Within DFT (PBE), an atomically thin sheet of GeSb<sub>2</sub>Te<sub>4</sub> (GST124) (biaxially strained in plane by +0.75%) (remark: doubtful) is found to have an EA of 4.93 eV.
Within DFT (PBEsol), BiCdS<sub>2</sub>Cl (Pnma) (-3% (100) biaxial strain) is found to have an average volume per atom of 22.7 Å3/atom. Measurements on unstrained BiCdS2Cl (Pnma) find a volume of 23.76 Å³/atom (293 K, diffraction).
Within HSE06@PBE, HfZrGe2O8 (Pmm2) is found to have a computed minimum direct band gap of 2.426 eV.
Within DFT (PBE), Fe<sub>2</sub>CrP (I-4) is found to have a highest spin magnetic moment among all atomic sites of 1.940 μB.
Cd2ZnTe3 (Cmc21) (+1% biaxial strain in the (010) plane) was studied in DFT (PBEsol), where its lattice parameter along the a axis equals 4.513 angstrom, its unit cell dimension b equals 23.12 angstrom, its lattice parameter c equals 7.439 angstrom, its ρ equals 5.759 g/cm³, its mean nearest-neighbor separation equals 2.700 angstrom and its distance from zinc to the closest atom in its first coordination shell equals 2.628 angstrom.
γ-silicon nitride (Fd-3m) was studied in HSE06@PBE, where its computed E<sub>g</sub> equals 4.65 eV. Experiment gives Si3N4 (Fd-3m) a band gap of 4.8 eV (c (cubic)).
NiCoSi<sub>2</sub> (Pmn2<sub>1</sub>) (-1.5% (100) biaxial strain) was studied in DFT (r2SCAN), where its computed E<sub>g</sub> equals 0.00 eV.
Within DFT (PBE), AgNa<sub>4</sub>Cl<sub>5</sub> (Immm) (under uniaxial strain of -1% in the [010] direction) is found to have a longest Na–X distance (X = first-shell neighbor) of 2.858 angstrom and a mean strain normal to the load axis of 0.248 %.
VTiHfN<sub>3</sub> (P3m1) was studied in DFT (PBE) (remark: doubtful), where its average volume per atom equals 10.1 Å3/atom.
IrRhO<sub>4</sub> (Pmn2<sub>1</sub>) (under uniaxial strain of +2.25% in the [100] direction) was studied in DFT (PBE), where its DOS within ~0.4 eV of E<sub>F</sub> equals 0.515 states/eV per atom.
Within DFT (PBEsol), Si<sub>3</sub>GeN<sub>4</sub>SeO (P1) (+1.5% (100) biaxial strain) (remark: doubtful: the cell isn't fully relaxed) is found to have a CBM effective mass of 0.42 m₀.
Within DFT (PBE), ZnCdTe<sub>2</sub> (P-4m2) is found to have a computed E<sub>g</sub> of 0.72 eV.
Within DFT (r2SCAN), 6R-calcium disilicide is found to have a lattice parameter along the a axis of 3.867 angstrom, a lattice parameter c of 30.39 angstrom, a ρ of 2.436 g/cm³, a mean nearest-neighbor separation of 2.607 angstrom and a shortest Ca nearest-neighbor distance of 3.018 angstrom. In the lab, it shows a = 3.855, c = 30.6 Å (C12) and a density of 2.5 g/cm³ (298 K).
Within DFT (PBEsol), MoW<sub>3</sub>Te<sub>8</sub> (P-6m2) (under uniaxial strain of +1.2% in the [11-20] direction) is found to have a computed E<sub>g</sub> of 0.74 eV.
Within optB88-vdW, Mo<sub>2</sub>W<sub>2</sub>SeTe<sub>7</sub> (Pm) (+1% (001) biaxial strain) is found to have a DOS within ~0.4 eV of E<sub>F</sub> of 0.352 states/eV per atom.
Within DFT (PBEsol), GeHf2O6 (C222) (at 0.5 GPa) is found to have a lattice parameter along the a axis of 5.979 angstrom, a unit cell dimension b of 10.03 angstrom, a lattice parameter c of 6.471 angstrom, a ρ of 4.500 g/cm³, a mean nearest-neighbor separation of 1.823 angstrom and a distance from oxygen to the closest atom in its first coordination shell of 1.740 angstrom.